Simulation summary

crystal; symmetry; case; functional; result; measured
AlBaSiH; P3m1, no. 156; -1% biaxial strain in the (0001) plane; DFT (PBE); "cell parameter a 4.285 Å; c-axis lattice parameter 5.251 Å; D_calc 3.845 g/cm3; mean NN distance 2.141 Å; minimum first-shell coordination distance d_min of Si 2.510 Å; longest Si–X distance (X = first-shell neighbor) 2.510 Å"; unstrained AlBaSiH (P3m1): a = 4.309 Å (powder)
Al₄In₃P₃As₄; R3m, no. 160; +1.6% biaxial strain in the (0001) plane; DFT (PBEsol); "cell parameter a 4.139 Å; c-axis lattice parameter 69.41 Å; D_calc 4.088 g/cm3; mean NN distance 2.490 Å; minimum first-shell coordination distance d_min of In 2.536 Å; longest In–X distance (X = first-shell neighbor) 2.583 Å"; -
Y2InGaO6; P-6m2; -; DFT (PBEsol); "cell parameter a 3.588 Å; c-axis lattice parameter 11.80 Å; D_calc 5.783 g/cm3; mean NN distance 2.058 Å; minimum first-shell coordination distance d_min of In 2.072 Å; longest In–X distance (X = first-shell neighbor) 2.122 Å"; -
FeNiSi2; P21; +3% uniaxial strain along [100]; DFT (PBE); "cell parameter a 4.588 Å; length of lattice vector b 4.434 Å; c-axis lattice parameter 4.430 Å; D_calc 6.293 g/cm3; mean NN distance 2.309 Å; minimum first-shell coordination distance d_min of Si 2.293 Å"; -